First-principles data

At the GGA-PBEsol level, HfS4Sn in Imma ((010)-plane biaxial strain: -2.25%, cell clamped out of plane) (remark: doubtful: the gap is so narrow that the bands may be crossed or inverted) shows a calculated energy gap of 0.0 eV.
At the MACE-MPA-0 (machine-learned potential) level, K2PbO3 in Cmcm shows an average volume per atom of 20 Å^3/atom. Measurements on K2PbO3 (P63/mcm) find a volume of 15.87 Å³/atom (diffraction).
At the GGA-PBEsol level, potassium iron(II) fluoride in I4/mcm shows a magnetic moment of 0.8 μB per atom.
At the GFN1-xTB (tight binding) level, Al3PAs2 in P63mc shows a lowest Γ-point phonon frequency excluding acoustic modes (imaginary reported as negative) of 37.29 cm⁻¹.